Calculated properties

Y<sub>2</sub>Sc<sub>4</sub>InN<sub>7</sub> (#107), shear strain of +2.25% between the [100] and [001] directions / GGA-PBEsol (remark: doubtful: the gap is so narrow that the bands may be crossed or inverted) / computed smallest direct gap: 0.080 eV
TaSbV<sub>2</sub>O<sub>10</sub> (#75), (001)-plane biaxial strain: +1.6% / PET-OMat-S+D3(BJ) (machine-learned potential) / volume: 13 Å³/atom
hawleyite (CdS), (110)-plane biaxial strain: -0.75% / GW (G₀W₀@PBE) / computed smallest direct gap: 1.923 eV [measured: unstrained CdS (sphalerite, F-43m): band gap 2.42 eV (298 K)]
ZrSSe, 2D form / GGA-PBEsol (remark: doubtful) / electron affinity: 5.2 eV
GaAl<sub>2</sub>BN<sub>4</sub> (#6), at p = 3 GPa / HSE06@PBE / computed band gap: 4.6 eV
Nb<sub>2</sub>WMo<sub>2</sub> (#166), (0001)-plane biaxial strain: -2% / LAK / computed band gap: 0.0 eV
Co<sub>2</sub>PtPd (#65), opposite spins on successive (010) layers / GGA-PBE / density of states within about 0.4 eV of the Fermi level: 1.430 states/eV per atom / largest spin moment on one atom: 1.924 μB
Pb2TiTaO6 (P4/mmm) / GGA-PBE / formation energy: -2.2 eV/atom
BaCaSn2O6 (Pmm2) / GGA-PBEsol / volume: 14 Å³/atom
fcc Au / GGA-PBE / bulk modulus: 143 GPa [measured: bulk modulus 167 GPa (fcc, ultrasonic)]
cubic K<sub>3</sub>Sb, at p = 4 GPa / LDA / volume: 29 Å³/atom [measured: K3Sb (Fm-3m) at ambient pressure: volume 38.29 Å³/atom (diffraction)]
ordered Mg<sub>0.5</sub>Zn<sub>0.5</sub>Se (#160), (0001)-plane biaxial strain: +0.75% / LDA / computed smallest direct gap: 1.533 eV
GeSi<sub>2</sub> (#15), (001)-plane biaxial strain: -1.2% / GGA-PBE / volume: 21 Å³/atom
TiZr2NbN4 (Cmmm), on the lattice of HfZr2NbN4 / GGA-PBEsol / mean distance to the nearest neighbour: 2.227 Å / mean distance from the Ti site to its 6 nearest neighbours: 2.210 Å
BiAsSe2Te, sheet / PW91 / computed band gap: 0.9 eV
WC-type NbN / GGA-PBE / lowest optical phonon at the zone centre (negative if imaginary): 505.0 cm⁻¹